Ag2CdSiSe4 [Aem2] by DFT-PBEsol => volume per atom 25.0 Å³/atom
Ge2SeTe, sheet, +6% biaxial strain in its plane by HSE06@PBE => calculated energy band gap 1.40 eV
RbAlSiO4 [P63], uniaxial strain ε = -1.5% along [11-20] by DFT-PBE (remark: doubtful) => m_h* (harmonic average over directions) 1.957 m_0
GeSi5 [P3m1] by GW (G0W0@PBE) => calculated energy band gap 1.06 eV
HgZnTe2 [P-4m2] by DFT (LDA) (remark: doubtful: the gap is so narrow that the bands may be crossed or inverted) => calculated smallest valence-to-conduction band gap at the same k-point 0.145 eV
CdS [P63/mmc], +2% [11-20] uniaxial strain, lateral dimensions fixed by DFT-PBEsol => calculated smallest valence-to-conduction band gap at the same k-point 0.543 eV; vs experimental value: unstrained CdS (P63mc): band gap = 2.5 eV (298 K)
RuPt [P4/mmm] by WC => mean density of states in a window of roughly ±0.2 eV centred on E_F 1.380 states/eV per atom, average Fermi velocity 4.722 10⁵ m/s
Zn5S2Se2Te [I-4m2], uniaxial strain ε = +3% along [001] by DFT (LDA) => strain energy 3.299 meV/atom, uniaxial stress (tension positive) 1.694 GPa
Cu2Sb [P4/nmm] by DFT-r2SCAN => mass per unit volume 8.519 g/cm³, nearest-neighbor distance averaged over all atoms 2.594 Å, lattice parameter along the a axis 4.001 Å, c lattice constant 6.061 Å, average distance from the Cu site to the atoms in its nearest-neighbour shell 2.697 Å; vs experimental value: density = 8.42 g/cm³ (cuprostibite, calculated from cell, natural mineral, X-ray), a = 3.99, c = 6.09 Å (Cu2Sb type)
Mg2ZnO3 [P-3m1] by PET-OMAD-S (machine-learned potential) => lowest zone-center optical phonon frequency (negative if imaginary) 147.3 cm⁻¹
KYS2 [R-3m], uniaxial strain ε = -1.5% along [1-100] by MACE-MPA-0 (machine-learned potential) => strain energy 1.372 meV/atom, uniaxial stress (tension positive) -1.107 GPa
HfZrO4 [I41/a] by r2SCAN+rVV10 (remark: doubtful: it includes the strain energy of another functional's geometry) => ΔE relative to Pmmn -0.43 meV/atom
NiAs-type TiSb [P63/mmc], +3% uniaxial strain along [0001] by PET-OMat-S (machine-learned potential) => volume per atom 22.4 Å³/atom; vs experimental value: unstrained TiSb (P63/mmc): volume = 22.91 Å³/atom (diffraction)
Hf3Zr2Se10 [P-3m1] by r2SCAN+rVV10 => E_form -1.56 eV/atom
Y2Al5BN8 [P3m1] by SevenNet-0 (machine-learned potential) => lowest zone-center optical phonon frequency (negative if imaginary) -142.9 cm⁻¹
TiSi3O8 [P3m1], +3% biaxial strain in the (10-10) plane by optB88-vdW (remark: doubtful) => average electron effective mass 5.21 m_0